Crystal	Symmetry	Case	Functional	Remark	Result	measured
Zr2AlC	R-3m	-	PBEsol	-	resistivity from phonons at 300 K (in the basal plane) 15.66 μΩ cm; resistivity from phonons at 300 K (along c) 63.98 μΩ cm; electron-phonon coupling constant λ 0.296; electrons' mean free path at 300 K 9.331 nm	-
BaPdAs	P-6m2	-	PBEsol	doubtful: two programs disagree under PBEsol	resistivity from phonons at 300 K (in the basal plane) 25.00 μΩ cm; resistivity from phonons at 300 K (along c) 366.9 μΩ cm; electron-phonon coupling constant λ 0.571	-
Au$_{2}$LaSi$_{2}$	I4/mmm, tetragonal	-	PBEsol	-	resistivity from phonons at 300 K (in the basal plane) 19.11 μΩ cm; resistivity from phonons at 300 K (along c) 31.05 μΩ cm; electron-phonon coupling constant λ 0.508; electrons' mean free path at 300 K 7.335 nm	-
MoTi$_{5}$Sb$_{2}$	P$\bar{4}$m2, tetragonal	-	PBEsol	doubtful	resistivity from phonons at 300 K (in the basal plane) 109.7 μΩ cm; resistivity from phonons at 300 K (along c) 153.4 μΩ cm; electron-phonon coupling constant λ 1.213; electrons' mean free path at 300 K 0.951 nm	-
AlPt$_{6}$Zr	P4/mmm, tetragonal	-	r²SCAN	-	resistivity from phonons at 300 K (in the basal plane) 25.99 μΩ cm; resistivity from phonons at 300 K (along c) 27.29 μΩ cm; electron-phonon coupling constant λ 0.262; electrons' mean free path at 300 K 7.836 nm	-
Ga$_{2}$ZrMg	P4/mmm, tetragonal	-	r²SCAN	-	resistivity from phonons at 300 K (in the basal plane) 9.685 μΩ cm; resistivity from phonons at 300 K (along c) 8.128 μΩ cm; electron-phonon coupling constant λ 0.222; electrons' mean free path at 300 K 17.29 nm	-
AlAg$_{2}$Au$_{2}$	I4/mmm, tetragonal	constrained to the Pd$_{2}$Ag$_{2}$Al lattice	r²SCAN	-	resistivity from phonons at 300 K (in the basal plane) 3.782 μΩ cm; resistivity from phonons at 300 K (along c) 4.797 μΩ cm; electron-phonon coupling constant λ 0.232; electrons' mean free path at 300 K 25.74 nm	-
YRh2NiB	P4/mmm	-	r²SCAN	doubtful	resistivity from phonons at 300 K (in the basal plane) 10.32 μΩ cm; resistivity from phonons at 300 K (along c) 20.36 μΩ cm; electron-phonon coupling constant λ 0.061; electrons' mean free path at 300 K 100.2 nm	-
Sn$_{4}$AuPd	P4/mmm, tetragonal	-	r²SCAN	-	resistivity from phonons at 300 K (in the basal plane) 18.04 μΩ cm; resistivity from phonons at 300 K (along c) 16.42 μΩ cm; electron-phonon coupling constant λ 0.653; electrons' mean free path at 300 K 7.142 nm	-
Cu$_{2}$BaP$_{4}$	I4/mmm, tetragonal	-	r²SCAN	-	resistivity from phonons at 300 K (in the basal plane) 71.22 μΩ cm; resistivity from phonons at 300 K (along c) 97.68 μΩ cm; electron-phonon coupling constant λ 0.596; electrons' mean free path at 300 K 8.610 nm	-
PtLaGe	I4$_{1}$md, tetragonal	-	PBEsol	-	resistivity from phonons at 300 K (in the basal plane) 138.1 μΩ cm; resistivity from phonons at 300 K (along c) 138.0 μΩ cm; electron-phonon coupling constant λ 0.931; electrons' mean free path at 300 K 1.936 nm	electron–phonon coupling constant = 0.67 (tetragonal LaPtSi-type, ordered ternary variant of alpha-ThSi2, by McMillan's formula, specific heat and Tc)
Al$_{2}$ZnAu$_{3}$	P4/mmm, tetragonal	constrained to the Ni$_{3}$ZnAl$_{2}$ lattice	r²SCAN	doubtful	resistivity from phonons at 300 K (in the basal plane) 5.557 μΩ cm; resistivity from phonons at 300 K (along c) 6.734 μΩ cm; electron-phonon coupling constant λ 0.377; electrons' mean free path at 300 K 22.70 nm	-
CuNiBa	P$\bar{6}$m2, hexagonal	-	r²SCAN	-	resistivity from phonons at 300 K (in the basal plane) 11.11 μΩ cm; resistivity from phonons at 300 K (along c) 30.14 μΩ cm; electron-phonon coupling constant λ 0.154; electrons' mean free path at 300 K 13.08 nm	-
AuPt$_{5}$	P4/mmm, tetragonal	-	PBEsol	-	resistivity from phonons at 300 K (in the basal plane) 11.32 μΩ cm; resistivity from phonons at 300 K (along c) 14.99 μΩ cm; electron-phonon coupling constant λ 0.458; electrons' mean free path at 300 K 6.609 nm	-
ordered Hf$_{2}$Ga$_{0.5}$Al$_{0.5}$N	P$\bar{6}$m2, hexagonal	-	r²SCAN	-	resistivity from phonons at 300 K (in the basal plane) 20.17 μΩ cm; resistivity from phonons at 300 K (along c) 34.47 μΩ cm; electron-phonon coupling constant λ 0.378; electrons' mean free path at 300 K 7.444 nm	-
CuBaGe	P6$_{3}$/mmc, hexagonal	-	r²SCAN	-	resistivity from phonons at 300 K (in the basal plane) 22.43 μΩ cm; resistivity from phonons at 300 K (along c) 114.9 μΩ cm; electron-phonon coupling constant λ 0.450; electrons' mean free path at 300 K 5.052 nm	-
Pd$_{3}$Zr	I4/mmm, tetragonal	constrained to the TaPd$_{3}$ lattice	PBEsol	-	resistivity from phonons at 300 K (in the basal plane) 9.512 μΩ cm; resistivity from phonons at 300 K (along c) 9.462 μΩ cm; electron-phonon coupling constant λ 0.163; electrons' mean free path at 300 K 18.19 nm	-
ZnMo$_{4}$SiC$_{2}$	P$\bar{6}$m2, hexagonal	-	r²SCAN	-	resistivity from phonons at 300 K (in the basal plane) 40.59 μΩ cm; resistivity from phonons at 300 K (along c) 450.7 μΩ cm; electron-phonon coupling constant λ 1.223; electrons' mean free path at 300 K 2.388 nm	-
AuZn	P$\bar{3}$m1, trigonal	3:3 superlattice	PBEsol	-	resistivity from phonons at 300 K (in the basal plane) 6.987 μΩ cm; resistivity from phonons at 300 K (along c) 10.82 μΩ cm; electron-phonon coupling constant λ 0.445; electrons' mean free path at 300 K 12.87 nm	AuZn (Pm-3m): resistivity = 7.9 μΩ cm (298 K)
SnCuRh$_{2}$	P4/mmm, tetragonal	-	r²SCAN	-	resistivity from phonons at 300 K (in the basal plane) 13.74 μΩ cm; resistivity from phonons at 300 K (along c) 11.50 μΩ cm; electron-phonon coupling constant λ 0.151; electrons' mean free path at 300 K 16.39 nm	-
CuPt	P4/nmm, tetragonal	-	PBEsol	-	resistivity from phonons at 300 K (in the basal plane) 5.494 μΩ cm; resistivity from phonons at 300 K (along c) 8.691 μΩ cm; electron-phonon coupling constant λ 0.234; electrons' mean free path at 300 K 14.77 nm	-
Ge2TaV2Zr	P4mm, #99	-	r²SCAN	-	resistivity from phonons at 300 K (in the basal plane) 21.22 μΩ cm; resistivity from phonons at 300 K (along c) 55.46 μΩ cm; electron-phonon coupling constant λ 0.272; electrons' mean free path at 300 K 7.471 nm	-
TiZr$_{3}$Hf$_{2}$N$_{6}$	P$\bar{6}$2m, hexagonal	-	r²SCAN	-	resistivity from phonons at 300 K (in the basal plane) 42.19 μΩ cm; resistivity from phonons at 300 K (along c) 13.51 μΩ cm; electron-phonon coupling constant λ 0.479; electrons' mean free path at 300 K 6.461 nm	-
SnLa$_{3}$C	I4mm, tetragonal	-	PBEsol	-	resistivity from phonons at 300 K (in the basal plane) 110.0 μΩ cm; resistivity from phonons at 300 K (along c) 142.8 μΩ cm; electron-phonon coupling constant λ 0.901; electrons' mean free path at 300 K 1.908 nm	-
GaBNSb	P3m1	+3.6% biaxial strain in the (0001) plane, other dimensions held	r²SCAN	-	resistivity from phonons at 300 K (in the basal plane) 46.18 μΩ cm; resistivity from phonons at 300 K (along c) 111.3 μΩ cm; electron-phonon coupling constant λ 0.388; electrons' mean free path at 300 K 8.057 nm	-
Ta2SiB	P63/mmc	-	r²SCAN	-	resistivity from phonons at 300 K (in the basal plane) 32.27 μΩ cm; resistivity from phonons at 300 K (along c) 8.585 μΩ cm; electron-phonon coupling constant λ 0.368; electrons' mean free path at 300 K 8.040 nm	-
V3ZnC2	P63/mmc	-	r²SCAN	-	resistivity from phonons at 300 K (in the basal plane) 31.84 μΩ cm; resistivity from phonons at 300 K (along c) 61.40 μΩ cm; electron-phonon coupling constant λ 0.330; electrons' mean free path at 300 K 4.985 nm	-
Zn$_{3}$Ti	P6$_{3}$/mmc, hexagonal	-	PBEsol	-	resistivity from phonons at 300 K (in the basal plane) 31.19 μΩ cm; resistivity from phonons at 300 K (along c) 32.68 μΩ cm; electron-phonon coupling constant λ 0.413; electrons' mean free path at 300 K 6.099 nm	-
Al$_{3}$CoTa$_{2}$	R$\bar{3}$m, rhombohedral	-	r²SCAN	-	resistivity from phonons at 300 K (in the basal plane) 44.07 μΩ cm; resistivity from phonons at 300 K (along c) 33.39 μΩ cm; electron-phonon coupling constant λ 0.386; electrons' mean free path at 300 K 3.775 nm	-
Hf4N2SnZn	P-6m2, #187	-	r²SCAN	-	resistivity from phonons at 300 K (in the basal plane) 22.21 μΩ cm; resistivity from phonons at 300 K (along c) 118.6 μΩ cm; electron-phonon coupling constant λ 0.360; electrons' mean free path at 300 K 6.821 nm	-
Al$_{3}$PtLu$_{2}$	R$\bar{3}$m, rhombohedral	constrained to the La$_{2}$PtAl$_{3}$ lattice	PBEsol	-	resistivity from phonons at 300 K (in the basal plane) 42.05 μΩ cm; resistivity from phonons at 300 K (along c) 33.10 μΩ cm; electron-phonon coupling constant λ 0.676; electrons' mean free path at 300 K 3.477 nm	-
Cu$_{6}$NbTi$_{2}$	P6/mmm, hexagonal	-	r²SCAN	-	resistivity from phonons at 300 K (in the basal plane) 27.13 μΩ cm; resistivity from phonons at 300 K (along c) 13.25 μΩ cm; electron-phonon coupling constant λ 0.367; electrons' mean free path at 300 K 6.289 nm	-